Compound	Symmetry	System	Functional	Computed direct gap E<sub>g</sub>,dir [eV]	observed
zinc-blende InP	-	+1.5% biaxial strain in the (001) plane, other dimensions held	vdW-DF-C09	0.287	unstrained InP (F-43m): band gap = 1.29 eV (298 K)
B3 BeSe	-	+1.5% uniaxial strain along [111], other dimensions held	GW (G0W0@PBE)	5.619	unstrained BeSe (zincblende, F-43m): smallest direct gap = 5.5 eV (direct gap at zone centre)
CdZnSe<sub>2</sub>	#115	-	HSE06	1.544	CdZnSe2 (alloy, F-43m): band gap = 2.1 eV (experimental value quoted from Adachi's 2009 compilation)
B4 MgSe	-	-	HSE06@PBE	3.565	MgSe (zinc blende, F-43m): band gap = 4.05 eV (300 K)
zinc-blende AlP	-	-1.5% biaxial strain in the (001) plane	LDA (VWN)	3.129	unstrained AlP (F-43m): smallest direct gap = 3.62 eV
rhombohedral Al<sub>4</sub>C<sub>3</sub>	-	+1.5% uniaxial strain along [0001]	HSE06	2.918	-
wurtzite AlAs	P63mc	-	HSE06	2.539	AlAs (zincblende, F-43m): smallest direct gap = 2.95 eV (300 K)
Al<sub>2</sub>PAs	#115	+3% biaxial strain in the (001) plane	HSEsol	1.758	-
Ga<sub>2</sub>InN<sub>3</sub>	#156	-	GW (G0W0@PBE)	1.151	-
zinc-blende GaP	-	-	HSEsol	2.791	smallest direct gap = 2.9 eV (sphalerite)
antifluorite Rb2Se	Fm-3m	+2.4% biaxial strain in the (001) plane	HSE06@PBE	2.839	-
defect chalcopyrite CdIn2Te4	I-4	-	r2SCAN+rVV10	1.269	smallest direct gap = 1.25 eV
Ca3NSb	Pm-3m	-2% biaxial strain in the (111) plane	r2SCAN	0.629	-
B1 CaTe	-	-1% biaxial strain in the (111) plane	vdW-DF	2.906	-
Rb<sub>2</sub>AgBiCl<sub>6</sub>	#225	on the lattice of Cs2AgBiCl6	HSE06@PBE	3.918	-
SiSn	#156	-	GW (G0W0@PBE)	0.911	-